Calculated properties

Q: What does r2SCAN meta-GGA give for ZnMnSi2O6 (C2/c)?
A: The modulus of rigidity is 54 GPa and the tensile modulus is 137 GPa.

Task: estimate the r2SCAN meta-GGA result for Bi2InTaO7 (Imma).
Answer: modulus of rigidity 74 GPa and tensile modulus 192 GPa

Task: estimate the r2SCAN meta-GGA result for WAl12 (Im-3).
Answer: modulus of rigidity 64 GPa and tensile modulus 158 GPa

Task: estimate the r2SCAN meta-GGA result for NaPd2In4 (P4/mmm).
Answer: modulus of rigidity 33 GPa and tensile modulus 87 GPa

Q: What does r2SCAN meta-GGA give for Ti3Nb (Pmmn)?
A: The modulus of rigidity is 29 GPa and the tensile modulus is 80 GPa.

Q: What does r2SCAN meta-GGA give for ZrTaB4 (P6/mmm)?
A: The modulus of rigidity is 230 GPa and the tensile modulus is 541 GPa.

Q: What does r²SCAN+rVV10 give for Cs2SmF5 (Pnma)?
A: The modulus of rigidity is 14 GPa and the tensile modulus is 35 GPa.

Q: What does r²SCAN+rVV10 give for Na3CuTe2 (Pnma)?
A: The modulus of rigidity is 11 GPa and the tensile modulus is 29 GPa.

Task: estimate the r²SCAN+rVV10 result for BaZnAsF (P4/nmm).
Answer: modulus of rigidity 33 GPa and tensile modulus 83 GPa

Q: What does DFT (PBEsol) give for Pd7Se2 (P21/c)?
A: The modulus of rigidity is 38 GPa and the tensile modulus is 107 GPa.

Q: What does r²SCAN+rVV10 give for wurtzite CdSe (P63mc)?
A: The modulus of rigidity is 14 GPa and the tensile modulus is 39 GPa.
In experiments on it, the shear modulus is 15.29 GPa (polycrystal, 295 K, from pulse-echo speeds of sound) and the Young's modulus is 42 GPa.

Q: What does r2SCAN meta-GGA give for Ti2ZnN (P63/mmc)?
A: The modulus of rigidity is 103 GPa and the tensile modulus is 253 GPa.

Task: estimate the r2SCAN meta-GGA result for rock-salt TiN.
Answer: modulus of rigidity 202.3 GPa and tensile modulus 495 GPa
Experimentally, it has a shear modulus of 173 GPa (Brillouin scattering) and a Young's modulus of 350 GPa.

Q: What does r²SCAN+rVV10 give for Sr2Sn (Pnma)?
A: The modulus of rigidity is 16 GPa and the tensile modulus is 41 GPa.

Task: estimate the r²SCAN+U result for CrNbO4 (C2/m).
Answer: modulus of rigidity 57 GPa and tensile modulus 153 GPa
In experiments on CrNbO4 (alloy, P42/mnm), the shear modulus is 100 GPa and the Young's modulus is 253 GPa.

Q: What does r2SCAN meta-GGA give for AgHg2BS4 (I-4)?
A: The modulus of rigidity is 21 GPa and the tensile modulus is 57 GPa.

Q: What does r2SCAN meta-GGA give for Hf2Cr2C3 (C2/m)?
A: The modulus of rigidity is 144.5 GPa and the tensile modulus is 346 GPa.

Q: What does r2SCAN meta-GGA give for Ni4P3S5 (R3)?
A: The modulus of rigidity is 68 GPa and the tensile modulus is 169 GPa.

Q: What does r²SCAN+rVV10 give for layered perovskite Ca3Ti2O7?
A: The modulus of rigidity is 81 GPa and the tensile modulus is 209 GPa.

Q: What does r²SCAN+rVV10 give for YAlO3 (Pnma)?
A: The modulus of rigidity is 127 GPa and the tensile modulus is 319 GPa.

Q: What does r²SCAN+rVV10 give for Cd2SnSe4 (I-4)?
A: The modulus of rigidity is 16 GPa and the tensile modulus is 42 GPa.

Task: estimate the r2SCAN meta-GGA result for Mg3TcN4 (Pmn21).
Answer: modulus of rigidity 53 GPa and tensile modulus 140 GPa

Q: What does r2SCAN meta-GGA give for AuAs2 (Pa-3)?
A: The modulus of rigidity is 35 GPa and the tensile modulus is 94 GPa.

Task: estimate the r²SCAN+rVV10 result for LiLa3Se4 (Pm-3m).
Answer: modulus of rigidity 34 GPa and tensile modulus 88 GPa